Simulation summary

At the optB86b-vdW level, perovskite potassium tantalate shows a compression modulus of 199 GPa. When it is measured, the bulk modulus is 235 GPa (cubic perovskite, adiabatic). At the DD-r²SCANH with spin-orbit coupling level, monoclinic Hg3Se2Br2 (C2/m) (lattice parameters and atomic positions from r2SCAN+rVV10) shows a calculated electronic band gap of 2.71 eV. Experiment gives it a band gap of 2.22 eV (direct). At the BLYP level, uvarovite (Ca3Cr2Si3O12) shows a lattice parameter a of 12.213 Å. Measurements on it find a = 11.97 Å (uvarovite). According to revTPSS, zircon-type ScPO4 (I41/amd) has a volume of 10.6 Å^3/atom. Experimentally, ScPO4 (I41/amd) has a volume of 10.50 Å³/atom (diffraction).